Computed values

compound & symmetry & system & functional & result & expt. \\
\hline
LiLuTl2 & F-43m, #216 & - & r2SCAN meta-GGA & magnetization M 0.0 Bohr magnetons per atom & - \\
CaLuNi2P2 & P63/mmc, #194 & - & r2SCAN, from the optical spectrum & ω_p,intra 4.03 eV & - \\
K3Na(SO4)2 & P-3m1 & - & HSE06 hybrid DFT & calculated electronic band gap 7.3 eV & - \\
Ge2Se3Cl2 & Imm2, #44 & - & HSE06 hybrid DFT & calculated electronic band gap 2.0 eV & - \\
CaPd2Al2 & I4/mmm, #139 & wavelength: 633, thickness: 10 & DFT (PBEsol) & mean absorption cross section per unit volume of a small sphere in water at wavelengths from 400 to 700 nm 35.1 μm² per μm³; mean absorption cross section per unit volume of a small sphere in water at wavelengths from 700 to 1350 nm 2.2 μm² per μm³; imaginary part of the interband dielectric function averaged over 800–2500 nm 46.9 & - \\
LiFe2P2 & I4/mmm, #139 & - & DFT (PBE) & calculated electronic band gap 0.0 eV & - \\
WC-type TaC & - & - & r2SCAN meta-GGA & magnetization M 0.3 Bohr magnetons per atom & - \\
BaLuZn2Ge2 & P-3m1, #164 & - & r2SCAN meta-GGA & calculated electronic band gap 0.0 eV & - \\
cotunnite-type BaF2 & - & - & r2SCAN meta-GGA & formation energy -4.2 eV atom⁻¹ & BaF2 (Fm-3m): formation enthalpy -287.9 kcal/mol (298 K) \\
Pb2VO2F5 & P-1 & - & HSE06 hybrid DFT & calculated smallest direct band-gap energy E_g,dir 3.95 eV & - \\
Th3AlSi3H2 & P-62m & - & phonons alone in r2SCAN, at 300 K & electron mean free path λ at room temperature (r2SCAN) 3.6 nm & - \\
NaBrCl4 & P4/mbm, #127 & - & r2SCAN, of the electrons alone, at long wavelengths & RI 1.927; Δn 0.366 & - \\
NbAs & Fm-3m, #225 & no spin & r2SCAN meta-GGA & V/N 18 Å³ per atom & NbAs (I41md): volume 17.39 Å³/atom (diffraction) \\
TaMo & P4/nmm & - & r2SCAN meta-GGA & formation energy -0.1 eV atom⁻¹ & - \\
ZrPI & Pmmn & - & r2SCAN+D4, averaged at 300 K & average effective mass of holes 0.19 m₀ & - \\
Ca2C & Pnma, #62 & - & the Wannier-Mott model (on r2SCAN's masses and permittivity) & effective Bohr radius of the Mott-Wannier exciton 12.2 Å; excitonic binding energy E_B from the Mott–Wannier model 0.060 eV & - \\
Tl2PtSiSe4 & I4/mcm, #140 & - & r2SCAN+rVV10 & formation energy -0.5 eV atom⁻¹ & - \\
ScMgCd2 & Fm-3m & - & DFT (PBEsol) & electrical resistivity at 300 K 10 μΩ-cm & - \\
Al2Te5 & C2/m, #12 & - & HSE06 hybrid DFT & calculated smallest direct band-gap energy E_g,dir 1.75 eV & - \\
TlMo3Se3 & P63/m, #176 & - & r2SCAN+rVV10 & formation energy -0.6 eV atom⁻¹ & - \\
PdInPb & F-43m, #216 & - & r2SCAN meta-GGA & formation energy -0.3 eV atom⁻¹ & - \\
Pb2PoSe & R-3m, #166 & - & r2SCAN meta-GGA & ε_∞ 23.82; lowest zone-center optical phonon frequency -16 cm⁻¹; highest zone-centre phonon wavenumber with the longitudinal-optical (LO) correction 128 cm⁻¹; mean Born effective charge Z* of lead 5.61 e; maximum refractive index n over all polarization directions 4.92 & - \\
LiLuO2 & I41/amd, #141 & - & r2SCAN meta-GGA & formation energy -3.2 eV atom⁻¹ & - \\
apatite-type Sr5(AsO4)3Cl & - & - & r2SCAN meta-GGA & theoretical density 4.49 g/cm³; formation energy with respect to competing phases -14 meV per atom; crystal binding energy relative to isolated atoms 5.09 eV atom⁻¹ & - \\